First-principles data

formula; symmetry; system; functional; average volume per atom [Å³ per atom]; measured
monoclinic Lu1 O7 Sc1 Si2; C2, no. 5; under biaxial strain of +1.2% in the (100) plane; DFT (PBEsol); 12.1; -
rhombohedral C2 Ti1 V1 W1; R3m, no. 160; under biaxial strain of +2.4% in the (0001) plane; DFT (PBEsol); 11.3; -
orthorhombic Mg1 O10 Sn4 Zn1; Amm2, no. 38; under biaxial strain of +2% in the (001) plane; r2SCAN meta-GGA; 13.4; -
orthorhombic Hf3 Nb1 O8; Amm2, no. 38; -; PET-OMat-S (machine-learned potential); 11.2; -
AlSb; R-3m; -; DFT-LDA; 21.8; AlSb (F-43m): volume 28.86 Å³/atom (diffraction)
rhombohedral Co1 O1 Pt1 Se1; R3m, no. 160; under biaxial strain of -0.8% in the (0001) plane; PET-OMat-S (machine-learned potential); 14.9; -
trigonal Cd3 Hg2 S1 Se5 Zn1; P3m1, no. 156; -; DFT (PBE); 28.4; -
trigonal C1 Hf1 N1 Ta1; P3m1, no. 156; -; DFT (PBEsol); 11.5; -
rock-salt CaTe; Fm-3m; -; DFT (PBE); 32.8; volume 31.93 Å³/atom (diffraction)
trigonal C2 Ta1 Zr1; P3m1, no. 156; -; DFT (PBE); 12.1; -
rhombohedral Al1 O3 Y1; R-3c, no. 167; at 2 GPa; DFT (PBEsol); 10.0; Al1 O3 Y1 (P63/mmc) at ambient pressure: volume 12.34 Å³/atom (diffraction)
M'-YTaO4; -; initial space group Pc; DFT (PBEsol); 12.1; volume 12.21 Å³/atom (diffraction)
trigonal Mg1 S6 Se2 Zn7; P3m1, no. 156; under biaxial strain of +1.5% in the (0001) plane; PET-OMat-S (machine-learned potential); 21.8; -
Mn; Fmmm; at 20 GPa; DFT (PBE); 10.3; Mn (I-43m) at ambient pressure: volume 12.20 Å³/atom (diffraction)
trigonal Hf1 Mo1 S3 Te1; P3m1, no. 156; -; r²SCAN+rVV10; 21.4; -
tetragonal Hg1 S2 Sn1; P4/mmm, no. 123; -; MACE-MPA-0 (machine-learned potential); 23.3; -